DFT results

Formula, Space group, System, Functional, Remark, Volume per atom [Å^3/atom], expt.
Ge5Si3, R3m, +1.5% biaxial strain in the (0001) plane, GFN1-xTB (tight binding), -, 23.9, -
SbB₂N₃, "Cm, #8", -, LDA, doubtful: it relaxed to a cell whose proportions differ from the given one's by over 8%, 12.9, -
TaW₃, "Pm3̄n, #223", -2% (110) biaxial strain, LDA, -, 15.8, -
zinc-blende Si₀.₅Ge₀.₅, -, +1.6% (110) biaxial strain, Tersoff (force field), -, 21.8, -
Ti₆NbN₇, "R3̄m, #166", under 9 GPa, r²SCAN, -, 9.4, -
O3-sodium cobalt oxide, "R3̄m, #166", +1% strain applied along the [11̄00] axis, PBEsol, -, 9.3, -
ordered Hf₀.₁₂₅Zr₀.₈₇₅N, "C2/m, #12", -, PBEsol, -, 11.7, -
hafnium monocarbide, "P6₃mc, #186", -, PBEsol, -, 14.3, -
ordered SnZr₀.₅Ti₀.₅O₃, "P4mm, #99", -, PET-MAD-S 1.6 (machine-learned potential), -, 13.8, -
stephanite (Ag₅SbS₄), -, +2% (010) biaxial strain, PBEsol, -, 20.3, unstrained Ag5SbS4 (Cmc21): volume 20.80 Å³/atom (diffraction)
1T-HfSe2, P-3m1, -, PBE+D3(BJ), -, 24.3, -
Hf2Ti3O10, R-3m, -, SevenNet-l3i5 (machine-learned potential), -, 10.0, -